Simulation summary

| Compound | Symmetry | Case | lab value | Functional | Remark | Result |
|---|---|---|---|---|---|---|
| WHfS2Te2 | P-6m2, no. 187 | biaxially strained by -3% in the (0001) plane, cell otherwise fixed | - | vdW-DF-C09 | - | density of states N(E) averaged over approximately E_F ± 0.2 eV 0.534 states/eV per atom |
| ordered Ge0.875Si0.125 | C2/m, no. 12 | ε_biax = +0.5% in the (001) plane | - | PBEsol | - | lattice parameter a 11.34 angstrom; cell parameter along the b axis 8.035 angstrom; unit cell dimension c 7.985 angstrom; density ρ 4.899 g/cc; ⟨d_NN⟩ 2.433 angstrom; shortest Ge–neighbor distance in the first coordination shell 2.415 angstrom |
| InAl2BSb4 | P3m1, no. 156 | - | - | PBE | - | average volume per atom 28.7 Å³ per atom |
| CoFe2 | Fmmm, no. 69 | ε_biax = -3% in the (001) plane | - | r2SCAN | - | density of states N(E) averaged over approximately E_F ± 0.2 eV 0.415 states/eV per atom; ⟨v_F⟩ 5.566 10⁵ m/s; spin polarization P close to the Fermi level -38.41 %; maximum site-projected spin moment 2.679 μ_B |
| CuPt-ordered In0.5Ga0.5As | R3m, no. 160 | ε_biax = -1.2% in the (0001) plane | - | PBEsol | - | strain along the (0001) plane normal 0.661 % |
| CsCNS | Pnma, no. 62 | - | volume = 26.31 Å³/atom (diffraction) | PET-OMat-S (machine-learned potential) | - | average volume per atom 28.4 Å³ per atom |
| SnCd3Br8 | P-6m2 | on the lattice of SnGe3Br8 | - | rev-vdW-DF2 | - | ⟨d_NN⟩ 2.884 angstrom; avg. NN distance at the Cd site (6 neighbors) 2.849 angstrom |
| AgIn3 | P4/mmm | - | - | PBEsol | doubtful: it includes the strain energy of another functional's geometry | formation energy per atom 0.02 eV/atom |
| PbSrTi2O6 | P4mm, no. 99 | [110] axis strained uniaxially by -1.5% | Pb0.5Sr0.5TiO3 (alloy): optical gap = 3.55 eV (film) | PBE | - | computed band gap 1.82 eV |
| ordered K0.5Na0.5Br | P-3m1, no. 164 | - | - | LDA | doubtful: it includes the strain energy of another functional's geometry | formation energy per atom -1.85 eV/atom |
| TiSiC2 | P63mc, no. 186 | pressurized to 5 GPa | - | PET-OMat-S (machine-learned potential) | - | average volume per atom 11.6 Å³ per atom |
| Hf2ZrNb2N5 | R3m, no. 160 | - | - | PET-OMAD-S (machine-learned potential) | - | bulk modulus B 254 GPa |